Computed values

Q: What does DFT-r2SCAN give for Zn4AuRh5 (space group P4/mmm)?
A: The atomic volume is 13.8 Å^3/atom.

Q: What does r2SCAN+rVV10 give for V2Pb3O8Cl2 (space group P2/c)?
A: The atomic volume is 14.6 Å^3/atom.

Q: What does r2SCAN+rVV10 give for K2Zn3O4 (space group C2/c)?
A: The atomic volume is 14.2 Å^3/atom.

Q: What does r2SCAN+rVV10 give for ZrSeS (space group C2/m)?
A: The atomic volume is 30.0 Å^3/atom.

Task: estimate the r2SCAN+rVV10 result for NbTiNiSe6 (space group P3m1).
Answer: atomic volume 21.0 Å^3/atom

Q: What does DFT-r2SCAN give for 3R-ScAgO2?
A: The atomic volume is 13.8 Å^3/atom.

Q: What does DFT-r2SCAN give for NiCsGe (space group Pnma)?
A: The atomic volume is 32.0 Å^3/atom.

Task: estimate the DFT-r2SCAN result for Ta2SrTl2O7 (space group I4/mmm).
Answer: atomic volume 15.2 Å^3/atom

Task: estimate the DFT-PBE result for PtLa (space group P63/mmc).
Answer: atomic volume 26.9 Å^3/atom

Task: estimate the DFT-r2SCAN result for PdGa2 (space group Fm-3m).
Answer: atomic volume 17.3 Å^3/atom

Q: What does DFT-r2SCAN give for wulfenite (MoPbO4)?
A: The atomic volume is 15.0 Å^3/atom.
Experiment gives it a volume of 14.90 Å³/atom (diffraction).

Task: estimate the DFT-r2SCAN result for LaHSe (space group P63/mmc).
Answer: atomic volume 19.8 Å^3/atom

Q: What does DFT-r2SCAN give for NdOsSi3 (space group I4mm)?
A: The atomic volume is 17.9 Å^3/atom.

Q: What does DFT-PBEsol give for CaSiN2 (space group P212121)?
A: The atomic volume is 11.8 Å^3/atom.
Experimentally, CaSiN2 (Pbca) has a volume of 12.11 Å³/atom (150 K, diffraction).

Q: What does DFT-r2SCAN give for LiTaSe3 (space group C2)?
A: The atomic volume is 23.5 Å^3/atom.

Q: What does DFT-r2SCAN give for YTh3N5 (space group P3m1)?
A: The atomic volume is 17.5 Å^3/atom.